Calculated properties

At the PBEsol level, a two-dimensional structure of vanadium(IV) sulfide shows a vacuum work function of 5.51 eV. At the HSE06@PBE level, AuBiCl4 (space group Cmmm) (at 6 GPa) shows a computed lowest direct band-gap energy E_dir of 2.109 eV. At the PBE+D3(BJ) level, ReWTe4 (space group Pm) shows a DOS within ~0.4 eV of E_F of 0.396 states/eV per atom. At the PBE level, Ag3Zn (space group Cmmm) (in the AuAg3 lattice) (remark: without LO-TO splitting) shows a maximum zone-center phonon frequency (no LO-TO splitting) of 159 cm^-1. According to r²SCAN, MnLu2O4 (space group P4/ncc) has a largest single-site spin moment (m_max) of 4.320 Bohr magnetons. According to PBEsol, Rh3PtNi2Al6 (space group P4mm) (-1.5% biaxial strain in the (001) plane) has a V/N of 12.9 Å³ per atom. At the HSE06 level, TaCrN2 (space group P4/mmm) (+3% biaxial strain in the (001) plane) shows a largest single-site spin moment (m_max) of 3.215 Bohr magnetons. At the PBEsol level, PbGeSSe (space group Pmc2_1) (remark: doubtful) shows a directionally averaged hole effective mass (harmonic mean) of 0.444 m_e. According to PET-OMat-S (machine-learned potential), ordered TaTiSi1.5Ge0.5 (space group Pm) has a K_0 of 150 GPa. At the PBEsol level, Ru2CoSn (space group P42/mmc) shows a formation energy per atom of 0.21 eV atom⁻¹. At the PBE level, Ni2CoPt (space group R3m) (in the PtPdNi2 lattice) shows a Drude plasma frequency for light polarized along c of 4.806 eV, a ρ × λ (directional average) of 6.359 10⁻¹⁶ Ω m², a ρλ figure of merit for basal-plane transport of 5.401 10⁻¹⁶ Ω m² and a ρλ product along [001] of 9.855 10⁻¹⁶ Ω m². At the PET-OMat-S (machine-learned potential) level, VMn5Co4 (space group P4/mmm) shows a C44 of 94.34 GPa. At the GW (G0W0 from PBE) level, ordered In0.5Al0.5P (space group P-4m2) (under uniaxial strain of +0.8% in the [001] direction) shows a computed VBM–CBM gap of 2.22 eV. When In0.5Al0.5P (alloy, F-43m) is measured, the smallest direct gap is 2.61 eV (film, 6e+17 carriers per cm³, p-type cladding layer in laser structure, photoreflectance). At the PET-MAD-S 1.6+D3(BJ) (machine-learned potential) level, Zn2HgCd3Se6 (space group P3m1) (+1.5% isotropic strain within the (0001) plane) shows a ΔE vs. the undeformed cell of 3.008 meV per atom and an average in-plane stress (σ_xx + σ_yy)/2 (tensile > 0) of 1.223 GPa. According to PBE, VTi2ZrSi4 (space group Pmmm) ([100]–[010] shear strain: +3%) has a computed VBM–CBM gap of 0.00 eV. According to PBEsol, NbCs2F6 (space group P-3m1) has a DOS within ~0.2 eV of E_F of 1.138 states/eV per atom. At the PBEsol level, MnNi3F8 (space group P2/m) (-1.6% biaxial strain in the (001) plane) shows a cell length a of 4.610 Å, a unit cell dimension b of 3.041 Å, a unit cell dimension c of 9.579 Å, a density ρ of 4.736 g cm⁻³, a mean NN distance of 1.996 Å and a shortest F nearest-neighbour distance of 1.982 Å. At the LDA level, ordered W0.5Mo0.5S1.75Se0.25 (space group Pm) (-1.5% isotropic strain within the (001) plane) shows a computed lowest direct band-gap energy E_dir of 1.304 eV. According to SevenNet-l3i5 (machine-learned potential), Ga4P3Sb (space group Amm2) has a formation energy per atom of -0.30 eV atom⁻¹. According to MACE-MPA-0 (machine-learned potential), NiCoFe2 (space group P3m1) has a K_0 of 160 GPa. According to PBE+U, spinel MnFe2O4 (space group Fd-3m) has a V/N of 11.5 Å³ per atom. As measured, it has a volume of 10.96 Å³/atom (diffraction). At the revTPSS level, Al2GaCaAs (space group P3m1) (under uniaxial strain of -3% in the [0001] direction) shows a computed VBM–CBM gap of 0.00 eV. At the PET-MAD-S 1.6+D3(BJ) (machine-learned potential) level, TiHf2S3Se3 (space group Cm) (-1.5% isotropic strain within the (001) plane) shows a V/N of 22.1 Å³ per atom. According to PBE+D3(BJ), 1T'-tantalum(IV) telluride (space group C2/m) (under uniaxial strain of -3% in the [100] direction) has a cell length a of 14.06 Å, a unit cell dimension b of 3.641 Å, a unit cell dimension c of 9.263 Å, a density ρ of 9.730 g cm⁻³, a mean NN distance of 2.734 Å and a shortest Ta nearest-neighbour distance of 2.668 Å. In the lab, TaTe2 (C2/m) shows a = 14.76, b = 3.63, c = 9.32 Å (X-ray diffraction at room temperature, on the paper's own axes). In the lab, unstrained TaTe2 (monoclinic, C2/m) shows a density of 9.4 g/cm³ (298 K). At the GFN1-xTB (tight binding) level, Si2CGe (space group P-4m2) (-2% isotropic strain within the (001) plane) shows a V/N of 16.0 Å³ per atom. According to rSCAN, gamma-nickel has a net spin moment of 0.68 μB per atom. Measurements on it find a saturation moment per atom of 0.606 μB (extrapolated to 0 K). At the r²SCAN level, PbFCl-type zirconium oxide sulfide (uniaxially strained by -3% along [110], zero transverse strain) shows a min. optical phonon freq. at Γ (imag. as negative) of 170.6 cm^-1. At the PBEsol level, RbMoRuAs2 (space group I-4m2) (+0.8% uniaxial strain along [110]) shows a DOS within ~0.2 eV of E_F of 0.607 states/eV per atom. According to PBE, CsCl-type LiHg (space group Pm-3m) has a K_0 of 32 GPa. At the PET-OMat-S (machine-learned potential) level, Ni6PtMn (space group P4/mmm) (remark: without LO-TO splitting) shows a maximum zone-center phonon frequency (no LO-TO splitting) of 272 cm^-1. At the PBE level, NaInSe (space group P4/mmm) shows a V/N of 31.7 Å³ per atom. At the PBE0+D3(BJ)-ATM level, ordered Sn0.5Si0.5O2 (space group P6_3mc) shows a computed lowest direct band-gap energy E_dir of 5.695 eV.